Q: What does DFT-LDA give for C$_{10}$H$_{2}$CuF$_{12}$O$_{4}$ [P-1] (under 1 GPa)?
A: The largest single-site spin moment (m$_{max}$) is 0.533 μB.

Q: What does r2SCAN meta-GGA give for Ti$_{2}$Nb$_{6}$C$_{4}$AsP$_{3}$ [Cm]?
A: The mean bond length between the Nb site and its 3 nearest neighbours is 2.228 Å.

Task: estimate the DFT (PBEsol) result for MgVO$_{3}$ [Cmcm] ((100)-plane biaxial strain: +2.4%, cell clamped out of plane).
Answer: largest single-site spin moment (m$_{max}$) 0.699 μB, elastic strain energy 13.62 meV/atom and average in-plane stress (σ$_{xx}$ + σ$_{yy}$)/2 (tensile > 0) 6.380 GPa

Q: What does DFT (PBEsol) give for PrVOSe2 [C2/m]?
A: The N(E) within ~0.2 eV of E$_{F}$ is 1.771 states/eV per atom, the near-E$_{F}$ spin polarization is 98.17 % and the largest single-site spin moment (m$_{max}$) is 1.897 μB.

Q: What does DFT (PBEsol) give for ScTiPd [P-62m]?
A: The calculated VBM–CBM gap is 0.00 eV.

Task: estimate the MACE-MPA-0 (machine-learned potential) result for tetragonal CaTiO3 [I4/mcm] (-0.75% uniaxial strain along [110]).
Answer: cell volume per atom 11.5 A^3/atom
Measurements on unstrained CaTiO3 (I4/mcm) find a volume of 11.76 Å³/atom (298 K, diffraction).

Q: What does DFT (PBEsol) give for Mg$_{2}$Sn$_{5}$S$_{5}$Se$_{2}$ [R3m] (-2.4% biaxial strain parallel to (10-10))?
A: The cell volume per atom is 22.2 A^3/atom.

Q: What does r2SCAN meta-GGA give for Sr$_{3}$Ta$_{2}$TiO$_{9}$ [P-3m1] (-0.8% uniaxial strain parallel to [11-20])?
A: The a-axis lattice constant is 5.646 Å, the cell length c is 6.944 Å, the crystallographic density D$_{x}$ is 7.109 g cm⁻³, the ⟨d$_{NN}$⟩ is 2.148 Å, the shortest Ti–X distance (X in the first shell) is 1.990 Å and the distance from titanium to the furthest atom in its first coordination sphere is 1.999 Å.

Task: estimate the DFT-LDA result for TaNbIr6 [P-6m2] (+4.5% biaxial strain in the (0001) plane, other dimensions held).
Answer: N(E) within ~0.2 eV of E$_{F}$ 0.459 states/eV per atom

Task: estimate the DFT (PBEsol) result for In3GaP4 [I-42m].
Answer: G$_{Hill}$ 36.30 GPa, E$_{VRH}$ 92.96 GPa, elastic stiffness constant C$_{11}$ 102.7 GPa, elastic stiffness constant C$_{12}$ 54.45 GPa and elastic stiffness constant C$_{13}$ 54.63 GPa

Q: What does HSE06 hybrid DFT give for Rb$_{2}$AsSnH [P2$_{1}$/m]?
A: The calculated lowest direct band-gap energy E$_{dir}$ is 1.056 eV.

Q: What does DFT (PBEsol) give for PuF3 [P63/mmc]?
A: The net magnetization is 1.25 μB/atom.